| Formula | Symmetry | Method | Mean atomic volume [Å^3/atom] | experimental value |
|---|---|---|---|---|
| AuBe | P2₁3 | DFT-LDA | 12.4 | volume 12.71 Å³/atom (diffraction) |